Simulation summary

1. HfB2O5 (P21/c): PBE0 volume 8.5 Å³ per atom
2. CsU2Bi2 (Cmcm): DFT-PBE volume 38.7 Å³ per atom
3. BaHfLu₂O₆ (R3, rhombohedral): DFT (r2SCAN) volume 14.3 Å³ per atom
4. Cu2Cd3Se4 (P-4m2): r²SCAN+rVV10 volume 24.1 Å³ per atom
5. AcO₄Pt₂ (I4₁/a, tetragonal): DFT-PBEsol volume 13.6 Å³ per atom
6. F₇Mn₂ (P2₁, monoclinic): r²SCAN+U volume 11.7 Å³ per atom
7. BaBi₂Tc₂ (I4/mmm, tetragonal): r²SCAN+rVV10 volume 26.6 Å³ per atom
8. EuNi5 (P6/mmm): DFT (r2SCAN) volume 13.7 Å³ per atom; vs lab value: volume = 13.73 Å³/atom (diffraction)
9. Lu₂PbPd₂ (P4/mbm, tetragonal): DFT-PBE volume 21.9 Å³ per atom; vs lab value: volume = 21.07 Å³/atom (diffraction)
10. GeSiZr₂ (P2₁/m, monoclinic): DFT-PBE volume 18.4 Å³ per atom
11. Ca₂HN (Fd3̄m, cubic): DFT-PBE volume 16.1 Å³ per atom; vs lab value: volume = 16.28 Å³/atom (293 K, diffraction)
12. Co₂Sb₂ScTa (I4̄2d, tetragonal): DFT-PBE volume 18.1 Å³ per atom
13. B₂CrFe (I4₁md, tetragonal): DFT (r2SCAN) volume 8.2 Å³ per atom
14. Cl₂Mn₇O₆ (P2, monoclinic): r²SCAN+U volume 15.8 Å³ per atom
15. AsAt₃Cd₃ (Pm, monoclinic): r²SCAN+rVV10 volume 38.2 Å³ per atom
16. In₄Pd₅ (I4/mmm, tetragonal): DFT (r2SCAN) volume 17.1 Å³ per atom
17. FeNi2Pt (I4/mmm): r²SCAN+rVV10 volume 12.1 Å³ per atom
18. NpPdTe (P6₃/mmc, hexagonal): DFT-PBE volume 23.5 Å³ per atom
19. BiCs₂IO₂ (C2/m, monoclinic): r²SCANh volume 34.3 Å³ per atom
20. B₂Ir₃Sc (P6/mmm, hexagonal): DFT-PBE volume 13.1 Å³ per atom
21. CoCs₃O₄ (C2/m, monoclinic): r²SCAN+U volume 24.0 Å³ per atom
22. Zn2NiAl3O8 (R3m): r²SCAN+U volume 9.7 Å³ per atom
23. Cl₄FeK (P2₁/c, monoclinic): r²SCAN+U+rVV10 volume 25.1 Å³ per atom; vs lab value: Cl4FeK (P21): volume = 29.37 Å³/atom (293 K, diffraction)
24. B₄CrMo (R3̄m, rhombohedral), NM calculation: DFT (r2SCAN) volume 8.6 Å³ per atom